First-principles data

ScAlO3 (Imma) / DFT-PBEsol / average volume per atom 9 Å^3/atom [expt.: ScAlO3 (Pnma): volume 9.30 Å³/atom (283 K, diffraction)]
In6Sb5N (P31m) / MACE-MPA-0 (machine-learned potential) / average volume per atom 31 Å^3/atom
Ti2PtNiSi4 (Pm) / DFT-PBE / average volume per atom 15 Å^3/atom
MnMoN2 (P63/mmc) / PET-OMat-S (machine-learned potential) / average volume per atom 9 Å^3/atom
FeCo2Pt (Pmm2) / MACE-MPA-0 (machine-learned potential) / average volume per atom 13 Å^3/atom
ScB7N8 (Cm), +2% uniaxial strain along [010] / PBE+D3(BJ) / average volume per atom 10 Å^3/atom
M'-YTaO4 / PET-MAD-S 1.6 (machine-learned potential) / average volume per atom 12 Å^3/atom [expt.: volume 12.25 Å³/atom (diffraction)]
Ti2PtNiSi2 (Pmn21), -1.5% biaxial strain in the (010) plane / BLYP / average volume per atom 15 Å^3/atom
Ru2B3 (P63/mmc), biaxially strained by +1% in the (0001) plane / DFT-r2SCAN / average volume per atom 10 Å^3/atom [expt.: unstrained Ru2B3 (P63/mmc): volume 9.36 Å³/atom (diffraction)]
CuAl2-type Pb2Au / AM05 / average volume per atom 26 Å^3/atom [expt.: volume 25.13 Å³/atom (diffraction)]
ordered Mg0.5Zn0.5Se (P4/mmm) / PET-OMat-S (machine-learned potential) / average volume per atom 20 Å^3/atom
MoSn2S6 (C2/m), -3.6% biaxial strain in the (001) plane / rev-vdW-DF2 / average volume per atom 20 Å^3/atom
ordered Ba0.5Sr0.5Zr0.5Hf0.5O3 (Pmmm), under 7.5 GPa / SevenNet-l3i5+D3(BJ) (machine-learned potential) / average volume per atom 14 Å^3/atom
Si5C3Ge2 (Cm) / GFN1-xTB (tight binding) (remark: doubtful: this method may have relaxed the cell to another structure than the given one) / average volume per atom 15 Å^3/atom
Nb4CN3 (Pmm2) / MACE-MPA-0 (machine-learned potential) / average volume per atom 11 Å^3/atom
KYAg10 (P6/mmm), +1.6% uniaxial strain along [1-100] / PET-OMAD-S (machine-learned potential) / average volume per atom 20 Å^3/atom